Calculated properties

SrPbZnO2ICl [Cm] by HISS+SOC → volume 24 Å³/atom
ordered CsK₀.₅Rb₀.₅Te [#115] by DFT-r2SCAN → static dielectric constant 6
KLaZr₂O₆ [#44] by DFT-PBEsol → mean electron effective mass 1.00 m_e
Zr3GeO8 [Pmmm] by DFT-PBEsol → static dielectric constant 35
LuSbO₄ [#15] by DFT-PBEsol → volume 12 Å³/atom
Al₃GaN₃P [#8] by r2SCAN+D3(BJ)-ATM → energy of mixing from Ga4N3P and Al4N3P in the Cm structure 4.947 meV/atom
1T-TaS₂, biaxial ε_∥ = -1.2%, (0001) plane by r2SCAN+D3(BJ) → density of states within about 0.2 eV of the Fermi level 0.463 states/eV per atom, mean Fermi velocity 5.615 10⁵ m/s, energy relative to the unstrained cell 3.637 meV/atom, mean in-plane stress, positive in tension -2.632 GPa
hexagonal MoSi₂ by DFT (LDA) → volume 13 Å³/atom; vs expt.: MoSi2 (I4/mmm): volume 13.42 Å³/atom (diffraction)
MnFeAuC [#10] by DFT-r2SCAN → formation energy 0.0 eV/atom
Ni₃Ag [#25] by DFT-PBEsol → lattice constant a 2.575 Å, lattice constant b 4.153 Å, lattice constant c 4.503 Å, density 9.789 g/cm³, mean distance to the nearest neighbour 2.480 Å, mean distance from Ni to its 12 nearest neighbours 2.568 Å
AgHg₂AlSe₃S [#8] by DFT-HSE06 → calculated band gap 1.1 eV
Na₂CdGeS₄ [#82] by DD-RSH-CAM → calculated smallest direct gap 4.351 eV